Simulation summary

[r²SCAN+rVV10] SnC3 (space group Pmm2): density of states within about 0.2 eV of the Fermi level = 0.117 states/eV per atom
[r²SCAN] trigonal NiAg₂In (space group P3m1): volume = 17 Å³ per atom
[r²SCAN] orthorhombic Ba₃ZrTi₂O₉ (space group Pmm2), P = 2.5 GPa: electron effective mass = 0.83 electron masses
[GFN1-xTB (tight binding)] hexagonal ordered W₀.₅Mo₀.₅S₂ (space group P-6m2), P = 0.5 GPa: volume = 17 Å³ per atom
[LAK] orthorhombic SnGeSi (space group Imm2), uniaxial [100] strain of +3%: energy relative to the unstrained cell = 7.978 meV/atom, uniaxial stress, positive in tension = 3.121 GPa
[r²SCAN] tetragonal Na₂TaNbO₆ (space group P4/mmm) (remark: doubtful: it includes the strain energy of another functional's geometry): formation energy = -2.8 eV per atom
[PBE+U] hexagonal CsBe₃MnF₉ (space group P-6c2): formation energy = -3.4 eV per atom
[MACE-MPA-0 (machine-learned potential)] CaC2-type LuC₂: lowest optical phonon at the zone centre (negative if imaginary) = 296.0 cm⁻¹
[LDA (VWN)] hexagonal TiPBr (space group P-6m2), -0.75% (0001) biaxial strain (remark: doubtful: the gap is so narrow that the bands may be crossed or inverted): calculated band gap = 0.0 eV
[LDA] trigonal ordered Na₀.₅Li₀.₅Se (space group P3m1): volume = 21 Å³ per atom
[PBEsol] KScNb2O6 (space group I-42m): volume = 12 Å³ per atom
[PET-MAD-S 1.6 (machine-learned potential)] β-CsPbI₃: volume = 49 Å³ per atom; vs observed: CsPbI3 (Pnma): volume 47.46 Å³/atom (295 K, diffraction)
[LDA] Si3C (space group P-4m2), +3.6% biaxial strain in the (001) plane (remark: without LO-TO splitting): highest zone-center phonon = 598 cm⁻¹
[PET-OMAD-S+D3(BJ) (machine-learned potential)] rocksalt MgO, -1.2% (001) biaxial strain: volume = 9 Å³ per atom; vs observed: unstrained MgO (Fm-3m): volume 9.33 Å³/atom (diffraction)
[SevenNet-l3i5 (machine-learned potential)] ZnAl6SnN8 (space group Pm): volume = 11 Å³ per atom
[LDA] tetragonal MnS (space group P4/nmm), P = 2 GPa: density of states within about 0.2 eV of the Fermi level = 0.829 states/eV per atom, mean Fermi velocity = 2.533 10⁵ m/s, spin polarisation near the Fermi level = -23.51 %, largest spin moment on one atom = 1.108 μB; vs observed: MnS (α, Fm-3m) at ambient pressure: ordered moment 5 μB (for Mn, low temperature, neutron diffraction)